First-principles data

We ran DFT (PBE) on orthorhombic TiMoSi₄ in F222 (uniaxial [001] strain of +4.5%, laterally clamped) (remark: doubtful) and found that its energy relative to the unstrained cell is 28.86 meV/atom.
We ran DFT (PBEsol) on trigonal TiCr₃Al₂C₂ in P3m1 (+1% [11-20] uniaxial strain) and found that its lattice constant a is 2.870 Å, its lattice constant c is 12.79 Å, its density is 5.101 g/cm³, its mean distance to the nearest neighbour is 2.134 Å, its shortest distance from C to its first shell of neighbours is 1.942 Å and its longest distance from C to its first shell of neighbours is 2.064 Å.
When tetragonal TlInSe₂ in I4/mcm is calculated with DFT (PBEsol), the formation energy is -0.49 eV/atom.
When 9R-BaGeO₃ is calculated with DFT (PBE), the mean electron effective mass is 0.28 m_e.
We ran r2SCAN meta-GGA on Sr3TiCr2O9 in P-3m1 and found that its net magnetic moment is 0.12 μB/atom.
We ran DFT-LDA on trigonal VSe₂ in P-3m1 (at 3 GPa) and found that its volume is 17.8 Å³/atom.
When B1 LaS is calculated with DFT-LDA, the bulk modulus is 96 GPa. When LaS (Fm-3m) is measured, the bulk modulus is 83 GPa (fcc).
When rhombohedral Hf₃Zr₂N₅ in R-3m is calculated with DFT (PBE), the lattice constant a is 3.222 Å, the lattice constant c is 39.58 Å, the density is 11.03 g/cm³, the mean distance to the nearest neighbour is 2.260 Å, the shortest distance from Hf to its first shell of neighbours is 2.235 Å and the longest distance from Hf to its first shell of neighbours is 2.285 Å.
When triclinic HfGeSi₂O₈ in P1 is calculated with LAK (remark: doubtful: it includes the strain energy of another functional's geometry), the energy relative to the C222 order is -123.1 meV/atom.
When monoclinic W₂Se₃S in Cm (+2.4% (001) biaxial strain, out-of-plane dimension fixed) is calculated with HSE06@PBE, the calculated smallest direct gap is 1.781 eV.
We ran PET-OMat-S (machine-learned potential) on hcp Ni (hcp (A3) input geometry) and found that its volume is 10.8 Å³/atom. In experiments on Ni (Fm-3m), the volume is 10.94 Å³/atom (diffraction).
When a two-dimensional (2D) nanosheet of TiZrSe₄ is calculated with DFT (PBEsol), the formation energy is -1.20 eV/atom.
When B2 NaCl is calculated with DFT (PBEsol), the mean electron effective mass is 0.36 m_e.
We ran DFT (PBE) on zinc-blende SiGe in F-43m and found that its calculated band gap is 0.61 eV. Experiment gives Si0.5Ge0.5 (alloy, amorphous) an optical gap of 1.43 eV (film, hydrogenated a-Si,Ge:H, about 50 at.% Ge, magnetron sputtered, Tauc plot).
We ran r2SCAN meta-GGA on In3GaSbP3 in R3m (-1.5% biaxial strain in the (0001) plane, other dimensions held) and found that its lowest optical phonon at the zone centre (negative if imaginary) is 56.19 cm⁻¹.
We ran PBE+U on orthorhombic Gd₃RhGeSi in Pnma and found that its net magnetic moment is 3.64 μB/atom.